DFT results

When K5V3F20 (#14) is calculated with r2SCAN+rVV10, the atomic volume is 14 Å³ per atom. When silver metagermanate (#19) is calculated with r2SCAN meta-GGA, the atomic volume is 14 Å³ per atom. We ran DD-r2SCANH with spin-orbit coupling on SrGeI4 (#11) and found that its smallest vertical gap relative to the band gap Eg, both from DD-r2SCANH is 0.16 eV. When Ag2SrGeS4 (#23) is calculated with r2SCAN meta-GGA, the electron effective mass m* is 0.28 mₑ. Measurements on ScGa3 (Pm-3m) find a superconducting temperature of 2.1 K (give or take 0.2, by magnetisation, heat capacity and resistivity, on a single crystal). When L12 ScGa3 (Pm-3m) is calculated with isotropic Eliashberg theory in PBEsol, the superconducting transition temperature from isotropic Eliashberg theory is 1.6 K. When LiPd2Al4 (#166) is calculated with r2SCAN meta-GGA, the atomic volume is 15 Å³ per atom. When silver antimonate (#167) is calculated with r2SCAN meta-GGA, the net spin moment is 0.0 Bohr magnetons per atom. When Rb2GeAs2 (#72) is calculated with r2SCAN+rVV10, the atomic volume is 33 Å³ per atom. We ran r2SCAN meta-GGA on Na3LuF6 (#14) and found that its atomic volume is 12 Å³ per atom. We ran r2SCAN meta-GGA on Ca2TiO4 (#14) (remark: without LO-TO splitting) and found that its highest-frequency Γ mode without LO–TO splitting is 827 cm^-1. We ran r2SCAN+rVV10 on SrCaPt2P2 (#164) and found that its atomic volume is 21 Å³ per atom. When Al2CF2 (#164) is calculated with HSE06 hybrid DFT, the calculated smallest direct gap is 2.19 eV. Experiment gives ThO2 (Fm-3m) a highest zone-centre phonon of 466 cm⁻¹ (by Raman spectroscopy, on a single crystal). We ran r2SCAN+rVV10 on thoria (#225) and found that its maximum zone-center phonon frequency without the nonanalytic correction is 456 cm^-1, its Raman scattering efficiency of the strongest peak in the 120–400 cm⁻¹ range is 0.0 10⁻⁹ per cm and steradian and its total Raman dS/dΩ (non-LO modes, 120–400 cm⁻¹) is 0.0 10⁻⁹ per cm and steradian. When ZrSiTe (P4/nmm) is calculated with r2SCAN meta-GGA, the heat of formation is -0.9 eV atom⁻¹. We ran HSE06, of the electrons alone, at long wavelengths on CaBiO2Br (#11) and found that its birefringence is 0.124 and its optical refractive index is 1.950. In experiments on Cs2GeCl6 (Fm-3m), the formation enthalpy is -1451 kJ/mol, or -1.671 eV/atom (single crystal, 298 K). We ran rev-vdW-DF2 on cesium hexachlorogermanate (#225) and found that its heat of formation is -1.6 eV atom⁻¹.